SrO2 [I4/mmm] by PET-OMat-S (machine-learned potential) => volume 14.5 Å³/atom; vs measured: volume = 13.76 Å³/atom (diffraction)
Al1 Ga2 P3 [P3m1, trigonal], under uniaxial strain of +2% in the [0001] direction by DFT-PBEsol => volume 20.5 Å³/atom